DFT results

Pb3SnTi2O9 (P4mm, No. 99)
functional: MACE-MPA-0 (machine-learned potential)
volume: 15 Å³ per atom

L10 TiIr
functional: PBEsol
volume: 15 Å³ per atom
lab value: volume 15.21 Å³/atom (diffraction)